PBE predicts that HfZr2CN2 (Immm) has an average volume per atom of 12 Å³ per atom.
PET-OMat-S (machine-learned potential) gives Nb6TaN7 (#148) (at 9 GPa) an average volume per atom of 11 Å³ per atom.
SevenNet-0 (machine-learned potential) predicts that Ga4Mn (#229) (+3% uniaxial strain along [111]) has an average volume per atom of 18 Å³ per atom.
PBEsol gives ordered GdGe0.5Si0.5 (#38) (+0.8% biaxial strain in the (001) plane) an average volume per atom of 22 Å³ per atom.
PET-OMat-S (machine-learned potential) predicts that ZrSi3C2Ge2 (#156) (at 15 GPa) has an average volume per atom of 14 Å³ per atom.
PET-OMat-S (machine-learned potential) predicts that Mn2YbSb2 (#164) has an average volume per atom of 24 Å³ per atom. In experiments on it, the volume is 26.35 Å³/atom (diffraction).
LDA gives hexagonal cadmium sulfide an average volume per atom of 24 Å³ per atom. As measured, it has a volume of 25.12 Å³/atom (diffraction).
LDA predicts that bcc tantalum has an average volume per atom of 17 Å³ per atom. In the lab, it shows a volume of 18.01 Å³/atom (diffraction).
PBEsol predicts that ordered Mg0.75Zn0.25Te0.875Se0.125 (#44) (-1.5% biaxial strain in the (001) plane) has an average volume per atom of 25 Å³ per atom.
r2SCAN gives IrRe3 (#139) (-1% biaxial strain in the (001) plane) an average volume per atom of 14 Å³ per atom.
PBEsol predicts that ordered Cd0.5Zn0.5S (#186) has an average volume per atom of 22 Å³ per atom.
PET-OMat-S+D3(BJ) (machine-learned potential) predicts that hexagonal perovskite rubidium nickel chloride (-1% uniaxial strain along [0001]) has an average volume per atom of 24 Å³ per atom. In experiments on unstrained RbNiCl3 (P63/mmc), the volume is 24.74 Å³/atom (diffraction).
PBEsol predicts that CaRb2H4 (#139) (-3% biaxial strain in the (110) plane) has an average volume per atom of 20 Å³ per atom. In the lab, unstrained CaRb2H4 (I4/mmm) shows a volume of 21.43 Å³/atom (diffraction).
PBE+U gives FeSn3O2F10 (C2/m) an average volume per atom of 14 Å³ per atom.
r2SCAN predicts that Hf3TiO8 (P2/m) (at 1.5 GPa) has an average volume per atom of 12 Å³ per atom.
PBE+U gives Mn3LiF7 (#15) an average volume per atom of 13 Å³ per atom.
PBE gives cubic cesium lead bromide (#221) (+1% biaxial strain in the (111) plane) an average volume per atom of 44 Å³ per atom. As measured, unstrained CsPbBr3 (Pm-3m) has a volume of 40.45 Å³/atom (diffraction).
SevenNet-0 (machine-learned potential) predicts that Mg2Ge2N3Cl3 (R3) (+1.2% biaxial strain in the (10-10) plane) has an average volume per atom of 16 Å³ per atom.
PBEsol predicts that NiCoF2Cl2 (Cmmm) has an average volume per atom of 14 Å³ per atom.
MACE-MPA-0 (machine-learned potential) gives RuPbO4 (#65) (at 8 GPa) an average volume per atom of 12 Å³ per atom.
LDA predicts that Tl2Ga2Se3Te (P3m1) has an average volume per atom of 27 Å³ per atom.
GFN1-xTB (tight binding) predicts that PbSi6C7 (#160) has an average volume per atom of 12 Å³ per atom.
r2SCAN gives ordered Hf0.5Ti0.5Si (#166) an average volume per atom of 18 Å³ per atom.
PBEsol gives CoTiF6 (Fm-3m) (-1.5% biaxial strain in the (001) plane) (remark: not the ground state) an average volume per atom of 14 Å³ per atom.
PBEsol predicts that NaTlTe2 (I-4m2) has an average volume per atom of 30 Å³ per atom.
PET-OMat-S (machine-learned potential) gives SnSi2Ge3 (P3m1) (-0.8% biaxial strain in the (11-20) plane) an average volume per atom of 24 Å³ per atom.
PET-MAD-S 1.6 (machine-learned potential) gives aluminum tantalate (#119) an average volume per atom of 11 Å³ per atom. In experiments on AlTaO4 (C2/m), the volume is 11.73 Å³/atom (diffraction).
PBE predicts that CoWGe (#189) (no spin) has an average volume per atom of 14 Å³ per atom.
PBEsol gives Al3AgRu4Ti2 (#99) an average volume per atom of 14 Å³ per atom.
PBE predicts that VTaS5 (#6) (at 5 GPa) has an average volume per atom of 19 Å³ per atom.
r2SCAN+D3(BJ) gives ordered WS0.5Se1.5 (#12) (+3% biaxial strain in the (100) plane) an average volume per atom of 21 Å³ per atom.
GFN1-xTB (tight binding) predicts that alpha-Si3N4 (P31c) (+1% biaxial strain in the (11-20) plane) has an average volume per atom of 12 Å³ per atom. Measurements on unstrained Si3N4 (P31c) find a volume of 10.49 Å³/atom (diffraction).